Calculated properties

Q: What does r2SCAN meta-GGA give for C6GeSi5 (space group P3m1)?
A: The density of states within about 0.4 eV of the Fermi energy is 0.108 states/eV per atom.

Q: What does DFT-LDA give for PtCr (space group Pmma)?
A: The density of states within about 0.4 eV of the Fermi energy is 1.167 states/eV per atom and the maximum site-projected spin moment is 2.316 μ_B.
Experimentally, PtCr (P4/mmm) has an ordered moment of 2.24 μB (for Cr, neutron diffraction).

Task: estimate the revTPSS result for NbGeC$_2$ (space group P3m1) ((0001)-plane biaxial strain: +2%, cell clamped out of plane).
Answer: density of states within about 0.4 eV of the Fermi energy 0.323 states/eV per atom

Task: estimate the N12 result for La2Pd3PtAgGa3 (space group Cm).
Answer: density of states within about 0.4 eV of the Fermi energy 0.588 states/eV per atom

Q: What does HSE06 hybrid DFT give for LaMnNP (space group P4/nmm) (spins alternating (001) planes)?
A: The density of states within about 0.4 eV of the Fermi energy is 0.097 states/eV per atom, the maximum site-projected spin moment is 2.275 μ_B and the energy relative to the FM-initialized state is -5.41 meV per Mn atom.

Task: estimate the DFT-LDA result for Pb2SbTe2Se (space group Pm).
Answer: density of states within about 0.4 eV of the Fermi energy 0.302 states/eV per atom

Q: What does DFT (PBEsol) give for Mo6Co7 (space group R-3m) (+1.6% uniaxial strain along [0001])?
A: The density of states within about 0.4 eV of the Fermi energy is 1.210 states/eV per atom, the spin polarisation near the Fermi level is -4.80 %, the maximum site-projected spin moment is 0.948 μ_B, the energy relative to the unstrained structure is 4.253 meV/atom and the tension-positive uniaxial stress is 7.018 GPa.

Task: estimate the r2SCAN meta-GGA result for WMo$_2$Nb$_3$C$_2$N$_4$ (space group Cm).
Answer: density of states within about 0.4 eV of the Fermi energy 0.292 states/eV per atom

Task: estimate the TASK result for Al$_4$NP$_2$Sb (space group P1).
Answer: density of states within about 0.4 eV of the Fermi energy 0.084 states/eV per atom

Task: estimate the BEEF-vdW result for MnFe6Ni7 (space group P4/mmm).
Answer: density of states within about 0.4 eV of the Fermi energy 0.863 states/eV per atom, spin polarisation near the Fermi level -13.91 % and maximum site-projected spin moment 2.575 μ_B

Task: estimate the rMS-RPBEl result for NaAgBaCoV2O8 (space group P3m1).
Answer: density of states within about 0.4 eV of the Fermi energy 0.183 states/eV per atom, spin polarisation near the Fermi level -99.98 % and maximum site-projected spin moment 2.622 μ_B

Q: What does r2SCAN meta-GGA give for ordered Hf$_{0.8}$Zr$_{0.2}$Mn (space group P4/mmm) (alternating spin-up and spin-down (110) planes)?
A: The density of states within about 0.4 eV of the Fermi energy is 1.330 states/eV per atom and the maximum site-projected spin moment is 0.909 μ_B.

Q: What does vdW-DF2 give for In$_6$AgCuNi$_4$ (space group P2/m) (+2.4% uniaxial deformation along [100], cell otherwise fixed)?
A: The density of states within about 0.4 eV of the Fermi energy is 0.469 states/eV per atom.

Task: estimate the DFT (PBEsol) result for Ca2BiI (space group P4/mmm) (P2/m order with 67% unlike pairs).
Answer: density of states within about 0.4 eV of the Fermi energy 0.151 states/eV per atom and configurational energy (R-3m ordering taken as zero) 43.71 meV/atom

Q: What does DFT (PBEsol) give for PtCo$_6$Ge$_4$ (space group P3m1) ((0001)-plane biaxial strain: +1.5%)?
A: The density of states within about 0.4 eV of the Fermi energy is 1.093 states/eV per atom, the spin polarisation near the Fermi level is -37.37 %, the maximum site-projected spin moment is 1.399 μ_B, the energy relative to the unstrained structure is 5.209 meV/atom and the mean in-plane stress (negative in compression) is 4.429 GPa.

Q: What does MS0 give for Pt$_4$TaS$_7$Se$_3$ (space group P3m1)?
A: The density of states within about 0.4 eV of the Fermi energy is 0.153 states/eV per atom.

Q: What does r2SCAN meta-GGA give for Ni3GeSi2 (space group Pmm2) (+4.5% shear strain between [001] and [100])?
A: The density of states within about 0.4 eV of the Fermi energy is 0.284 states/eV per atom, the energy relative to the unstrained structure is 8.715 meV/atom and the τ is 5.144 GPa.

Task: estimate the DFT (PBEsol) result for ordered Mg$_3$Si$_{0.5}$Ge$_{1.5}$ (space group Immm).
Answer: density of states within about 0.4 eV of the Fermi energy 0.309 states/eV per atom and configurational energy (Amm2 ordering taken as zero) -1.325 meV/atom

Q: What does r2SCAN meta-GGA give for LaCoInGaBi (space group P1)?
A: The density of states within about 0.4 eV of the Fermi energy is 0.343 states/eV per atom and the configurational energy (Pmmm ordering taken as zero) is 52.23 meV/atom.

Task: estimate the r2SCAN meta-GGA result for Ga2Al3O8 (space group C2/m) (-0.5% uniaxial strain along [100]).
Answer: density of states within about 0.4 eV of the Fermi energy 0.381 states/eV per atom, energy relative to the unstrained structure 0.177 meV/atom and tension-positive uniaxial stress -1.049 GPa

Task: estimate the DFT-LDA result for SnTiAgS$_4$ (space group Imma) (under uniaxial strain of +1% in the [001] direction).
Answer: density of states within about 0.4 eV of the Fermi energy 0.330 states/eV per atom

Q: What does DFT-LDA give for Au4S3 (space group I41/amd) (on the lattice of Cu4S3)?
A: The density of states within about 0.4 eV of the Fermi energy is 0.396 states/eV per atom.

Q: What does mTASK give for PtMo$_2$NbTe$_8$ (space group P2/m)?
A: The density of states within about 0.4 eV of the Fermi energy is 0.575 states/eV per atom.

Task: estimate the DFT-LDA result for Al$_6$Co$_5$ (space group Immm).
Answer: density of states within about 0.4 eV of the Fermi energy 0.474 states/eV per atom

Q: What does DFT (PBEsol) give for GaNbF$_3$ (space group Pm-3m) (remark: doubtful: a missing or small moment may come from starting with too little spin, or none)?
A: The density of states within about 0.4 eV of the Fermi energy is 1.072 states/eV per atom.

Task: estimate the optPBE-vdW result for RhCo3Ni2Ga6 (space group I4/mmm).
Answer: density of states within about 0.4 eV of the Fermi energy 0.597 states/eV per atom, spin polarisation near the Fermi level -5.08 % and maximum site-projected spin moment 0.538 μ_B

Q: What does rev-vdW-DF2 give for ZrCoSi (space group Pnma) (-1.2% biaxial strain in the (010) plane)?
A: The density of states within about 0.4 eV of the Fermi energy is 0.710 states/eV per atom.

Task: estimate the vdW-DF-cx result for MoNbSeTe$_3$ (space group P-6m2) (-2.25% uniaxial deformation along [1-100], cell otherwise fixed).
Answer: density of states within about 0.4 eV of the Fermi energy 0.560 states/eV per atom

Q: What does r2SCAN+D3(BJ)-ATM give for HfTa$_3$O$_8$ (space group I-42m) (in the Ta$_3$TiO$_8$ lattice)?
A: The density of states within about 0.4 eV of the Fermi energy is 0.924 states/eV per atom.

Q: What does r2SCAN meta-GGA give for AlGa$_2$Te$_4$ (space group Fmm2)?
A: The density of states within about 0.4 eV of the Fermi energy is 0.206 states/eV per atom.

Q: What does DFT-LDA give for NaLaNiCuAs2 (space group P-6m2)?
A: The density of states within about 0.4 eV of the Fermi energy is 0.548 states/eV per atom.

Q: What does PBEsol+SOC give for Ru7Si2O12 (space group C2/c) (on the lattice of Fe7Si2O12)?
A: The density of states within about 0.4 eV of the Fermi energy is 0.699 states/eV per atom, the maximum site-projected spin moment is 1.701 μ_B and the maximum on-site orbital magnetic moment (absolute value) is 0.096 μ_B.